Calculated properties

[DFT (r2SCAN)] Sc3C2I [P-3m1]: ΔHf = -0.92 eV/atom
[DFT-PBEsol] CsYCdSe3 (cesium yttrium cadmium selenide) [Cmcm]: lattice parameter a = 4.221 Å, b-axis lattice constant = 15.86 Å, lattice parameter c = 10.97 Å, crystal density = 5.165 g cm⁻³, mean distance to the closest neighbouring atom = 2.816 Å, minimum first-shell coordination distance d_min of Cd = 2.589 Å [experiment: a = 4.239, b = 15.819, c = 11.064 Å (153 K, diffraction, on the paper's own axes), density = 5.114 g/cm³ (orthorhombic, 153 K, calculated from X-ray cell)]
[hybrid DFT (HSE06)] ordered Sn0.25Ge0.5Si0.25O2 [Pmmm]: computed min. direct gap = 3.086 eV
[DFT (r2SCAN)] ordered NiSi0.25Ge0.75 [Pmn2_1], uniaxial [001] strain of +3%, laterally clamped: electronic density of states near the Fermi level (within about 0.4 eV) = 0.326 states/eV per atom, σ_uniaxial (tensile > 0) = 5.519 GPa
[PET-OMAD-S (machine-learned potential)] Ti-Nb-Ru-Al compound TiNbRu4Al2 [P4/mmm]: bulk modulus = 215 GPa
[optB88-vdW] TaNb4N5 [C2/m]: ΔHf = -1.37 eV/atom
[SCAN] HfRhGe [P-62m], at 2 GPa: computed energy gap = 0.00 eV
[DFT-PBEsol] ordered Al0.5In0.5GaO3 [P-3m1], -1% (0001) biaxial strain: electron effective mass m* = 0.25 m_e
[MACE-MPA-0 (machine-learned potential)] TaNb2N3 (tantalum niobium nitride) [Cmcm], Cmcm site ordering, fraction of unlike pairs = 33%: configurational energy (Amm2 ordering taken as zero) = -7.294 meV per atom
[rev-vdW-DF2] ScBN2 [Cm]: crystal density = 3.636 g cm⁻³, mean distance to the closest neighbouring atom = 1.712 Å, lattice parameter a = 14.50 Å, b-axis lattice constant = 2.877 Å, lattice parameter c = 5.744 Å, lattice parameter β (conventional cell) = 106.6 degrees
[hybrid DFT (HSE06)] ordered Sc0.6Al0.2Ga0.2N [Imm2], +2.25% (010) biaxial strain: computed energy gap = 1.95 eV
[SevenNet-0 (machine-learned potential)] ordered Ga0.5Al0.5NO4 [C2]: ΔHf = -0.82 eV/atom
[WC] ordered Na0.5Li0.5S [P6_3/mmc], -1.5% (0001) biaxial strain: computed min. direct gap = 0.724 eV
[DFT (r2SCAN)] ZrHf3Si8 [Cm]: electronic density of states near the Fermi level (within about 0.4 eV) = 0.222 states/eV per atom
[DFT-PBEsol] AlIn5As6 (aluminum indium arsenide) [Cm], uniaxial [010] strain of -2%: V/N = 26.9 Å3/atom
[revTPSS] Sr2NbTiO6 (strontium niobium titanium oxide) [P4/mmm] (remark: doubtful: it includes the strain energy of another functional's geometry): ΔHf = -3.05 eV/atom